compound, space group, system, functional, remark, result, experiment
monoclinic Ga3InSe2S2, "Cm, #8", -, rev-vdW-DF2, -, average electron effective mass 0.12 m0, -
face-centered cubic palladium, -, "(311) surface, 8.2 Å slab", vdW-DF-C09, -, DOS within ~0.2 eV of EF 2.170 states/eV per atom, -
tetragonal In3S4, "I41/amd, #141", "zinc atom occupying an indium lattice site (ZnIn) (6-fold site), substituted fraction x = 1/12", SCAN+rVV10, doubtful: it includes the strain energy of another functional's geometry, substitution energy -0.6 eV, -
monoclinic RbSb2, "C2/m, #12", "(110) surface, 8.0 Å slab", GGA-PBEsol, -, surface energy σ 0.3 J m-2, -
monoclinic CaY3Bi4, "P2/c, #13", "(110) surface, 11.2 Å slab", HSEsol, doubtful, DOS within ~0.2 eV of EF 0.493 states/eV per atom, -
orthorhombic Ag14GaSn, "Amm2, #38", "neutral missing silver atom (VAg) (site 6 of 7), 32-atom simulation cell, with respect to the elemental phases", GGA-PBEsol, -, formation energy 0.5 eV, -
MnP-type FeAs, Pnma, "(001) surface, 5.9 Å film", GGA-PBEsol, not the ground state, magnetic moment 0.7 μ_B/atom, -
cubic MgLaCuGa, "F-43m, #216", "neutral gallium-on-magnesium antisite defect (GaMg), 32-atom simulation cell, with respect to the elemental phases", r²SCAN, -, formation energy 0.2 eV, -
tetragonal Pt9AlSn2, "P4/mmm, #123", "neutral missing tin atom (VSn), 24-atom simulation cell, with respect to the elemental phases", OFR2, doubtful: it includes the strain energy of another functional's geometry, formation energy 2.8 eV, -
monoclinic Ga6PAs5, "Pm, #6", "bismuth atom occupying an arsenic lattice site (BiAs) (site 3 of 5), substituted fraction x = 1/10", PBEsol+D3, doubtful: it includes the strain energy of another functional's geometry, substitution energy 1.2 eV, -
tetragonal La4YGa5, "P4/mmm, #123", -, r²SCAN, -, DOS within ~0.2 eV of EF 0.503 states/eV per atom, -
corundum-type indium sulphide, -, "arsenic atom occupying an indium lattice site (AsIn), substituted fraction x = 1/12", r²SCAN, -, a 6.589 angstrom; c 17.73 angstrom; mean distance between the dopant and its 6 nearest neighbours 2.594 angstrom; change in average atomic volume -0.427 %, -
orthorhombic Sc2MnRh3, "Cmmm, #65", "(100) surface, 6.5 Å slab", r²SCAN, -, DOS within ~0.2 eV of EF 0.501 states/eV per atom; spin polarization near EF -10.54 %; max. atomic spin moment ms 4.374 Bohr magnetons, -
tetragonal MgMnCu2S4, "I-42m, #121", "(100) surface, 10.6 Å slab", PET-OMat-S (machine-learned potential), -, surface energy σ 0.6 J m-2, -
wurtz-stannite Ag2CdSiS4, -, "copper atom occupying a cadmium lattice site (CuCd), substituted fraction x = 1/4", SCAN+rVV10, "doubtful: the moment doesn't fit the electron count, so bands are partly filled on this k-mesh", calculated widest DOS gap near the Fermi level EF 1.459 eV; calculated energy of the lowest unoccupied state relative to the highest occupied state 0.000 eV, "undoped Ag2CdSiS4 (Pmn21): band gap 2.56 eV (powder, diffuse reflectance)"
Nb2CSe2, R-3m, "sheet, 2 layers", rVV10, doubtful: the differences between the cells may be largely numerical noise or rounding, WF 5.2 eV, -